Computed values

We ran PBEsol on the gold zinc germanide Au₅Zn₄Ge (space group No. 123) (pressurized to 8 GPa) and found that its a-axis length is 3.094 Å, its lattice constant c is 15.67 Å, its density is 14.60 g/cm^3, its average nearest-neighbor distance ⟨dNN⟩ is 2.677 Å, its minimum first-shell distance around Au is 2.657 Å and its maximum distance from Au to its first-shell neighbors is 3.094 Å.
When SrCaCoMoO₆ (space group No. 85) is calculated with GAM (remark: doubtful: it includes the strain energy of another functional's geometry), the relative energy E_rel (reference: I4̄ ordering) is 1.224 meV atom⁻¹.
We ran HSE06 on FeCoAl (space group I4mm) (on the lattice of FeCoGa) and found that its net magnetization is 1.4 μB/atom.
We ran rev-vdW-DF2 on the gallium aluminum selenide GaAlSe₂ (space group No. 187) (-3% isotropic strain within the (0001) plane) and found that its cell volume per atom is 24 A^3/atom.
We ran TASK on PbTaNO₂ (space group No. 99) and found that its orientationally averaged effective hole mass (harmonic average) is 0.414 mₑ.
When Ba₂Ir₃Pt intermetallic (space group No. 8) is calculated with PET-OMat-S (machine-learned potential), the isotropic aggregate VS is 1.690 km/s and the θD from elastic constants is 203.9 K.
When Cd6Be2Se5Te3 (space group P3m1) is calculated with r²SCAN, the cell volume per atom is 28 A^3/atom.
We ran vdW-DF on Re₂S₂SeTe (space group No. 6) and found that its average DOS within approximately ±0.2 eV of the Fermi level is 0.333 states/eV per atom.
When Sr₃AsClBr₂ (space group No. 123) is calculated with HSE06, the cell volume per atom is 34 A^3/atom.
We ran AM05 on Sr₂ZnN₂O₈ (space group No. 12) and found that its orientationally averaged effective hole mass (harmonic average) is 1.686 mₑ.
When AuIn3As2S2 (space group P-4m2) is calculated with vdW-DF-C09, the minimum optical phonon frequency ω_min at the Γ point (imaginary modes negative) is -28.00 cm-1.
We ran revTPSS on the sodium fluoride NaF₅ (space group No. 141) (pressurized to 20 GPa) and found that its theoretical lowest direct band-gap energy E_dir is 0.977 eV.
We ran HSE06 on the magnesium bismuth oxide MgBi₂O₆ (space group No. 12) and found that its strong-absorption onset (α = 10 μm⁻¹) is 2.458 eV, its optical reflectivity at a wavelength of 589 nm is 19.26 %, its 589 nm refractive index is 2.536, its extinction coefficient κ (λ = 589 nm) is 0.245, its 193 nm refractive index is 1.920 and its extinction coefficient κ (λ = 193 nm) is 0.773.
When the barium yttrium sodium selenide BaYNaSe₃ (space group No. 63) is calculated with evGW0@r2SCAN, the theoretical band gap is 2.9 eV.
We ran PBEsol on the yttrium palladium antimonide YPdSb₂ (space group No. 129) and found that its ΔEf is -0.9 eV per atom.
When Mn₂FeGa intermetallic (space group No. 123) is calculated with rMS-RPBEl, the average DOS within approximately ±0.2 eV of the Fermi level is 0.712 states/eV per atom, the Fermi-surface average of vF is 2.576 10⁵ m/s, the spin polarization near the Fermi level is 38.30 % and the maximum site-projected spin moment is 2.782 Bohr magnetons.
When Cd₃Hg₂SSe₄ (space group No. 160) (+2% [0001] uniaxial strain, lateral dimensions fixed) is calculated with r²SCAN (remark: doubtful: the gap is so narrow that the bands may be crossed or inverted), the theoretical band gap is 0.0 eV.
When the zirconium niobium platinum sulfide Zr₂NbPtS₈ (space group No. 44) is calculated with GFN1-xTB (tight binding), the average DOS within approximately ±0.4 eV of the Fermi level is 0.760 states/eV per atom.
When the lead tin mercury sulfide Pb₃Sn₂HgS₆ (space group No. 12) is calculated with PBEsol0, the theoretical band gap is 1.0 eV.
When Mg₃Y₃Au₂Cu intermetallic (space group No. 189) (-1.2% isotropic strain within the (112̄0) plane) is calculated with PET-OMat-S (machine-learned potential), the cell volume per atom is 22 A^3/atom.
When the francium hafnium hydride Fr₂HfH₆ (space group No. 164) is calculated with SG4, the ΔEf is 0.0 eV per atom.
When the lead oxide Pb₃O₄ (space group No. 55) is calculated with MACE-MPA-0 (machine-learned potential), the ΔEf is -1.2 eV per atom. Experiment gives Pb3O4 (tetragonal, P42/mbc) a formation enthalpy of -734.7 kJ/mol (298 K).
When the zirconium molybdenum selenide ZrMo₂Se₈ (space group No. 12) is calculated with rev-vdW-DF2, the cell volume per atom is 25 A^3/atom.
When Li3NiH6 (space group C2/m) is calculated with r²SCAN, the cell volume per atom is 8 A^3/atom.
We ran HSE06 on the lithium lanthanum ruthenium oxide LiLa₂RuO₆ (space group No. 12) and found that its maximum site-projected spin moment is 2.116 Bohr magnetons. Experiment gives LiLa2RuO6 (P21/c) an ordered moment of 2.2 μB (powder, for Ru, neutron diffraction).
We ran rVV10 on C₆H₄Br₂S (space group No. 14) (pressurized to 0.5 GPa) and found that its cell volume per atom is 14 A^3/atom. As measured, C6H4Br2S (P21/c) at ambient pressure has a volume of 14.62 Å³/atom (173 K, diffraction).
We ran MACE-MPA-0 (machine-learned potential) on LaMnAl6 (space group P4/mmm) and found that its compression modulus is 77 GPa.
We ran r²SCAN on hematophanite (Pb₄Fe₃O₈Cl) and found that its cell volume per atom is 15 A^3/atom. As measured, Pb4Fe3O8Cl (P4mm) has a volume of 14.70 Å³/atom (diffraction).
When Ta₃Ru₂ intermetallic (space group No. 166) (in the Mo₃Ru₂ lattice) is calculated with HSE06, the average DOS within approximately ±0.2 eV of the Fermi level is 0.939 states/eV per atom.
When the barium strontium hafnium sulfide BaSrHfS₄ (space group No. 65) is calculated with r²SCAN (remark: doubtful), the orientationally averaged effective hole mass (harmonic average) is 0.877 mₑ.
When the manganese aluminum silicide Mn₃Al₂Si (space group No. 65) (in the Mn₃Al₂Ge lattice) is calculated with HSEsol, the average DOS within approximately ±0.2 eV of the Fermi level is 0.429 states/eV per atom, the spin polarization near the Fermi level is -44.26 % and the maximum site-projected spin moment is 3.383 Bohr magnetons.
When CO2 (space group Pa-3) is calculated with LDA, the cell volume per atom is 12 A^3/atom. Experimentally, it has a volume of 14.82 Å³/atom (150 K, diffraction).